We ran LAK on FeGe2 in I4/mcm and found that its electronic density of states near the Fermi level (within about 0.2 eV) is 0.365 states/eV per atom, its spin polarization near the Fermi level is 9.76 % and its maximum atom-resolved spin moment is 2.509 μ_B. Experiment gives it an ordered moment of 1 μB (for Fe, 4.2 K, approximate). We ran LAK on Sc3FeGa3Ge2 (scandium iron gallium germanide) in P-62m, #189 and found that its electronic density of states near the Fermi level (within about 0.2 eV) is 0.240 states/eV per atom. We ran rVV10 on tetragonal CHN (at 2 GPa) and found that its lowest q = 0 optical phonon frequency ν_opt (minus sign if imaginary) is 264.7 cm-1. When Na3Mn2BiO6 (sodium manganese bismuth oxide) in C2/m, #12 is calculated with r²SCAN, the volume is 12.2 Å3/atom. We ran r²SCAN on Ag2SbAlTe4 in C2 and found that its CBM effective mass is 0.54 m0. We ran TM on Ni4P2O9 in Pnma, #62 and found that its theoretical bandgap energy is 0.48 eV. We ran GGA-PBEsol on BaZrO3 in I4/mcm and found that its theoretical bandgap energy is 3.26 eV. Experiment gives BaZrO3 (Pm-3m) a band gap of 5.1 eV (powder, UV-vis diffuse reflectance). When AlAgHBr3 in P1, #1 is calculated with r²SCAN, the ρ is 3.539 g cm⁻³, the average distance from each atom to its closest neighbor is 2.006 angstrom, the cell parameter a is 5.735 angstrom, the lattice parameter b is 6.274 angstrom, the unit cell dimension c is 6.333 angstrom and the average distance from the H site to its first coordination shell is 1.655 angstrom. We ran PET-OMat-S (machine-learned potential) on Zn4Mg6Se2TeS7 in Pm, #6 and found that its E_f is -1.04 eV/atom. We ran GGA-PBEsol on ScIn3C3 (scandium indium carbide) in P6_3/mmc, #194 and found that its cell parameter a is 3.642 angstrom, its unit cell dimension c is 18.47 angstrom, its ρ is 6.659 g cm⁻³ and its average distance from each atom to its closest neighbor is 2.265 angstrom. When intermetallic Co5In2Ni in R3m, #160 (-2% biaxial strain in the (10-10) plane) is calculated with GGA-PBEsol, the volume is 12.9 Å3/atom. We ran optB86b-vdW+SOC on NbCo2Pt in P4/mmm and found that its electronic density of states near the Fermi level (within about 0.2 eV) is 0.536 states/eV per atom, its maximum atom-resolved spin moment is 0.485 μ_B and its largest orbital moment magnitude on any atom is 0.023 μ_B. When Fe2PtB2 (iron platinum boride) in P4/mbm, #127 is calculated with GGA-PBEsol (remark: without LO-TO splitting), the ω_max(Γ) is 694 cm-1. When intermetallic Ca2CrRh3 in R-3m, #166 is calculated with SevenNet-0 (machine-learned potential), the incompressibility is 109 GPa. We ran r²SCAN on intermetallic TaMoCo5Cu in P4/mmm, #123 and found that its electronic density of states near the Fermi level (within about 0.2 eV) is 0.321 states/eV per atom, its spin polarization near the Fermi level is -12.19 % and its maximum atom-resolved spin moment is 0.973 μ_B. When FeS in P-6m2 (at 3 GPa) is calculated with GGA-PBEsol (remark: not the ground state), the volume is 12.4 Å3/atom. When FeS (P-62c) at ambient pressure is measured, the volume is 15.10 Å³/atom (diffraction). When SnC9Si2 in P-4m2, #115 (+3.6% uniaxial strain along [110]) is calculated with r²SCAN, the theoretical bandgap energy is 0.00 eV. We ran vdW-DF3-opt2 on HfTaSe4 (hafnium tantalum selenide) in P-3m1, #164 and found that its electronic density of states near the Fermi level (within about 0.4 eV) is 0.359 states/eV per atom. When In2GaAlO6 (indium gallium aluminum oxide) in Cm, #8 (+1% biaxial strain in the (010) plane) is calculated with SevenNet-0 (machine-learned potential), the volume is 12.5 Å3/atom. When intermetallic Hf4Ni3Zn in P4/mmm, #123 is calculated with HSE, the volume is 16.5 Å3/atom. We ran GGA-PBEsol on Si2CGe in Cm, #8 (-1.5% biaxial strain in the (001) plane) and found that its volume is 14.7 Å3/atom. We ran HSE06+D3(BJ) on C4H8N10S8 in P-1, #2 (remark: doubtful) and found that its CBM effective mass is 1.88 m0. We ran GGA-PBEsol on Ga2In2PSb3 in P3m1, #156 and found that its lowest q = 0 optical phonon frequency ν_opt (minus sign if imaginary) is 24.50 cm-1. When intermetallic PtCo2PdNi4 in P-4m2, #115 is calculated with SevenNet-l3i5 (machine-learned potential), the E_f is -0.01 eV/atom. When C10H12P2O4 in P-1, #2 is calculated with r2SCAN+D3(BJ), the ρ is 1.464 g cm⁻³, the average distance from each atom to its closest neighbor is 1.214 angstrom, the cell parameter a is 5.494 angstrom, the lattice parameter b is 6.262 angstrom, the unit cell dimension c is 8.853 angstrom and the average nearest-neighbor distance at the 2-coordinate P site is 1.413 angstrom. When delta-Al3Ni2 in P-3m1 is calculated with r²SCAN, the electronic density of states near the Fermi level (within about 0.2 eV) is 0.239 states/eV per atom. When ScGaCl6 (scandium gallium chloride) in C2, #5 is calculated with r2SCAN+D3(BJ), the E_f is -1.89 eV/atom. When NiPdYBaO5 in P4mm, #99 (at 2.5 GPa) is calculated with GGA-PBEsol, the volume is 12.5 Å3/atom. We ran PET-OMat-S (machine-learned potential) on In3PAs2 in P-3m1, #164 and found that its lowest q = 0 optical phonon frequency ν_opt (minus sign if imaginary) is 17.16 cm-1. When a nanosheet of SnGeBi4Se8 (+1% biaxial strain in its plane) is calculated with HSEsol (remark: doubtful: the gap is so narrow that the bands may be crossed or inverted), the theoretical bandgap energy is 0.06 eV. When Bi4As2Se3 in P-3m1, #164 (-0.75% uniaxial strain along [1-100]) is calculated with r2SCAN+D3(BJ), the volume is 27.8 Å3/atom. We ran PET-OMAD-S (machine-learned potential) on PtPd2Y3Li3Si3 in Cm, #8 (Cm order) and found that its E_f is -0.75 eV/atom.